Calculated properties

According to PBEsol, In₆PAs₅ [P3m1] has a bulk modulus B of 57 GPa.
According to PBEsol, ordered SnZr₀.₅Hf₀.₅O₃ [R3m] has a bulk modulus B of 124 GPa.
At the r2SCAN level, ThSbTe [P4/nmm] shows a bulk modulus B of 73 GPa.
According to PBE, Al4PN3 [P-43m] has a bulk modulus B of 145 GPa.
At the MACE-MPA-0 (machine-learned potential) level, SrNbAsO₆ [P312] shows a bulk modulus B of 93 GPa.
At the PET-OMAD-S (machine-learned potential) level, In₃I₂Br [P6̄m2] shows a bulk modulus B of 17 GPa.
At the PBE level, ordered Si₀.₃₇₅Ge₀.₆₂₅ [P4̄3m] shows a bulk modulus B of 71 GPa.
According to PBEsol, ordered Ta₀.₅Nb₀.₅P [Cm] has a bulk modulus B of 211 GPa.
At the PET-OMat-S (machine-learned potential) level, ScBi₂FeO₆ [R3] shows a bulk modulus B of 103 GPa.
According to PET-MAD-S 1.6 (machine-learned potential), ordered In₀.₂₅Ga₀.₂₅Al₀.₅Sb [P4̄m2] has a bulk modulus B of 48 GPa.
According to optB88-vdW, L12 NbZn₃ has a bulk modulus B of 121 GPa.
According to revPBE, Al₃SbAs₂ [Imm2] has a bulk modulus B of 58 GPa.
According to SevenNet-l3i5 (machine-learned potential), ZnTiCSe [R3m] (on the lattice of ZnTiCS) has a bulk modulus B of 62 GPa.
According to PET-OMat-S (machine-learned potential), anti-Ruddlesden–Popper Ca₄As₂O [I4/mmm] has a bulk modulus B of 57 GPa.
At the MACE-MPA-0+D3(BJ) (machine-learned potential) level, ZrSiTe [P4/nmm] shows a bulk modulus B of 106 GPa. When ZrSiTe (P4/nmm) is measured, the bulk modulus is 40.9 GPa (single crystal, high-pressure single-crystal X-ray diffraction).
At the MACE-MPA-0 (machine-learned potential) level, ordered Sc₀.₇₅Al₀.₂₅N [P6̄m2] shows a bulk modulus B of 164 GPa.
At the PET-OMat-S (machine-learned potential) level, B2 AlCo [Pm-3m] shows a bulk modulus B of 176 GPa. In experiments on it, the bulk modulus is 162 GPa.
At the CHGNet 0.3.0 (machine-learned potential) level, ordered Mg₀.₂₅Cd₀.₅Zn₀.₂₅O [R3m] shows a bulk modulus B of 95 GPa.
At the PET-OMat-S+D3(BJ) (machine-learned potential) level, NbF₅ [I4/m] (on the lattice of BiF5) shows a bulk modulus B of 15 GPa.
According to PBEsol, B3NPAs [P3m1] has a bulk modulus B of 181 GPa.
According to PBEsol, HgZnSe2 [P63mc] has a bulk modulus B of 56 GPa.
According to LDA, cinnabar HgTe (remark: doubtful: it relaxed to a cell whose proportions differ from the given one's by over 8%) has a bulk modulus B of 4 GPa. Experiment gives HgTe (F-43m) a bulk modulus of 42.3 GPa.
At the PET-OMAD-S (machine-learned potential) level, Ga2NP [P3m1] (on the lattice of Al2NP) shows a bulk modulus B of 125 GPa.
At the PET-MAD-S 1.6 (machine-learned potential) level, Ca₄SnBi [P4mm] shows a bulk modulus B of 30 GPa.